First-principles data

When InAlPAs (Pmm2) (-1% biaxial strain in the (001) plane) is calculated with PBEsol+D3(BJ), the hole mass (harmonic mean over directions) is 0.176 m_e. We ran LAK on ordered Al0.5In0.5Sb (P-4m2) and found that its hole mass (harmonic mean over directions) is 0.112 m_e and its energy of mixing from AlSb and InSb in the F-43m structure is 13.84 meV/atom. When zinc blende carborundum (ε_[001] = -2%, uniaxial) is calculated with GFN1-xTB (tight binding), the hole mass (harmonic mean over directions) is 0.741 m_e, the energy relative to the unstrained cell is 3.436 meV/atom and the uniaxial stress, positive in tension is -4.821 GPa. Experimentally, unstrained SiC (3C, F-43m) has a hole mass of 0.45 m_e. When zinc blende cadmium(II) telluride (F-43m) is calculated with r²SCAN, the hole mass (harmonic mean over directions) is 0.206 m_e. When it is measured, the hole mass is 0.63 m_e (zincblende, 300 K). When SrCAs2 (R-3m) is calculated with GLLB-SC, the hole mass (harmonic mean over directions) is 0.307 m_e. We ran PBE on wurtzite magnesium selenide (P63mc) ((0001) in-plane biaxial strain of -1%) and found that its hole mass (harmonic mean over directions) is 0.566 m_e, its energy relative to the unstrained cell is 1.213 meV/atom and its mean in-plane stress, positive in tension is -0.728 GPa. We ran optB88-vdW on In1 Na1 Se2 (R-3m) (constrained to the NaInS2 lattice) and found that its hole mass (harmonic mean over directions) is 0.620 m_e. When zinc blende beryllium monosulfide (F-43m) (at 3 GPa) is calculated with PBE+D4, the hole mass (harmonic mean over directions) is 0.454 m_e. We ran GLLB-SC on rutile tin(IV) oxide and found that its hole mass (harmonic mean over directions) is 1.754 m_e. When Ga2PSb (P-4m2) (on the lattice of Ga2PAs) is calculated with PBEsol (remark: doubtful: the gap is so narrow that the bands may be inverted), the hole mass (harmonic mean over directions) is 0.139 m_e. We ran GLLB-SC on ordered Sc0.5Al0.5N (R-3m) and found that its hole mass (harmonic mean over directions) is 0.561 m_e. We ran PBEsol on Ba2 Mo1 O8 W1 (I-4) (remark: doubtful) and found that its hole mass (harmonic mean over directions) is 2.936 m_e. When half-Heusler TiNiSn (F-43m) (at 2.5 GPa) is calculated with PBEsol, the hole mass (harmonic mean over directions) is 0.912 m_e. We ran r²SCAN on As4 I1 K1 O6 (P6/mmm) and found that its hole mass (harmonic mean over directions) is 0.940 m_e. When ordered Mg0.5Zn0.5Te (R3m) is calculated with PBEsol, the hole mass (harmonic mean over directions) is 0.256 m_e, the shear modulus (Hill average) is 16.13 GPa, the Young's modulus (Hill average) is 42.91 GPa, the elastic constant C11 is 67.02 GPa and the elastic constant C12 is 30.04 GPa. When BeTe (F-43m) (+2% uniaxial strain along [111]) is calculated with mBJ, the hole mass (harmonic mean over directions) is 0.329 m_e. When wurtzite zinc monoxide (P63mc) (at 7.5 GPa) is calculated with PBE, the hole mass (harmonic mean over directions) is 0.503 m_e. Experimentally, ZnO (P63mc) at ambient pressure has a hole mass of 0.59 m_e (overall value). When Be1 Cd2 Se3 (I-4m2) is calculated with LDA, the hole mass (harmonic mean over directions) is 0.222 m_e, the shear modulus (Hill average) is 22.79 GPa, the Young's modulus (Hill average) is 61.23 GPa, the elastic constant C11 is 97.53 GPa and the elastic constant C12 is 36.11 GPa. When Al1 In1 N4 Sc2 (R-3m) is calculated with PBEsol, the hole mass (harmonic mean over directions) is 0.703 m_e. When NaCl-type caesium fluoride ((001) plane strained biaxially by -3%, remaining dimensions unchanged) is calculated with GLLB-SC (remark: doubtful), the hole mass (harmonic mean over directions) is 1.048 m_e. When C2 Hf1 Si1 (R3m) is calculated with r²SCAN (remark: doubtful), the hole mass (harmonic mean over directions) is 1.100 m_e. We ran MS2 on ordered Mg0.5Cd0.5Se (P3m1) and found that its hole mass (harmonic mean over directions) is 0.410 m_e. We ran r²SCAN on hexagonal Li3Sb (P63/mmc) and found that its hole mass (harmonic mean over directions) is 0.473 m_e. We ran PBEsol+D3(BJ) on Bi2 Ca1 Mg2 (P-3m1) and found that its hole mass (harmonic mean over directions) is 0.113 m_e. In experiments on Bi2 Ca1 Mg2 (P-3m1), the hole mass is 0.46 m_e (single crystal, density-of-states mass from room-temperature Seebeck and Hall data).